Calculated properties

PET-MAD-S 1.6 (machine-learned potential) predicts that AgAu3 (space group No. 25) has a cell volume per atom of 17.8 Å3/atom.

r2SCAN meta-GGA predicts that ordered Ge0.8Sn0.2Te (space group No. 166) has a cell volume per atom of 27.7 Å3/atom.

r2SCAN meta-GGA gives Co2RuFeZr2Sc2 (space group No. 107) ((001)-plane biaxial strain: +1.2%) a cell volume per atom of 16.1 Å3/atom.

r2SCAN+D3(BJ) gives CdI2-type VI2 a cell volume per atom of 32.3 Å3/atom.

r2SCAN+D3(BJ)-ATM predicts that Ag2MgGeO4 (space group No. 82) has a cell volume per atom of 13.6 Å3/atom.

r2SCAN meta-GGA predicts that Ga6NP2As3 (space group No. 156) has a cell volume per atom of 20.0 Å3/atom.

GGA-PBEsol gives HfGe (space group No. 225) a cell volume per atom of 19.3 Å3/atom.

MACE-MPA-0 (machine-learned potential) predicts that GaFe (space group No. 191) has a cell volume per atom of 15.2 Å3/atom. In the lab, GaFe (R-3m) shows a volume of 13.33 Å³/atom (diffraction).